{"compound": "Cd3(AsO4)2", "space_group": "P21/c", "measured": "volume 13.91 Å³/atom (diffraction)", "method": "DFT (r2SCAN)", "atomic volume [A^3/atom]": 14.1}
{"compound": "BaAu6Sn8", "space_group": "#148", "method": "DFT (r2SCAN)", "intraband plasma frequency [eV]": 3.54, "rms band velocity at the Fermi level [×10⁵ m/s]": 5.56, "ρ0 × λ [×10⁻¹⁶ Ω m²]": 23.3, "plasma frequency along the direction where it is lowest [eV]": 3.35, "largest principal value of ωp [eV]": 3.64, "ρλ along the most favorable axis [×10⁻¹⁶ Ω m²]": 23.0}
{"compound": "MgAgZn", "space_group": "#74", "method": "DFT (r2SCAN)", "bulk elastic modulus [GPa]": 82}
{"compound": "SrBeTh2N4", "space_group": "#63", "method": "DFT (r2SCAN)", "abs(CQ) for Be [MHz]": 1.42, "highest ν_NQR(Be) [MHz]": 0.717, "principal component of the electric field gradient at the thorium site [×10²¹ V/m²]": 22.0, "asymmetry parameter η of the Th EFG tensor": 0.09, "abs(CQ) for Th [MHz]": 1653, "highest ν_NQR(Th) [MHz]": 495}
{"compound": "P", "space_group": "Imma", "method": "DFT (r2SCAN)", "3p-projected electron count per P site in the occupied bands": 3.3, "band center ε_3p − EF of occupied P states [eV]": -5.45}
{"compound": "LaCoAl11", "space_group": "#12", "method": "DFT (r2SCAN)", "mean Bader basin volume V_Bader of La [Å3]": 22.1, "mean Bader basin volume V_Bader of Co [Å3]": 22.9, "mean Bader basin volume V_Bader of Al [Å3]": 15.8}
{"compound": "BaSr7Cu2Co6O24", "space_group": "#38", "method": "r²SCAN+U", "Fermi-level density of states [per eV per atom]": 0.35}
{"compound": "Rb3USb3Se8", "space_group": "#166", "method": "r²SCAN+rVV10", "E_form [eV atom⁻¹]": -0.93}